DFT results

Calculations on potassium niobate (KNbO₃) [P4mm] with DFT-PBE yield an energy of formation of -2.51 eV per atom. Experimentally, KNbO3 (orthorhombic perovskite, Amm2) has a formation enthalpy of -1336 kJ/mol (powder, 298 K, oxide melt solution calorimetry with thermochemical cycle).
With BLYP, we obtain for FeB-type hafnium monosilicide a volume of 17.9 Å³ per atom. Measurements on it find a volume of 16.97 Å³/atom (diffraction).
Calculations on zinc telluride (ZnTe) [P6₃mc] with GLLB-SC yield a calculated smallest direct gap of 2.149 eV. As measured, ZnTe (F-43m) has a band gap of 2.26 eV (298 K).
With LDA (VWN), we obtain for ZrVC₂ [R3̄m] ([112̄0] axis strained uniaxially by -2.4%) a density of states within about 0.2 eV of the Fermi level of 0.447 states/eV per atom and a mean Fermi velocity of 3.963 10⁵ m/s.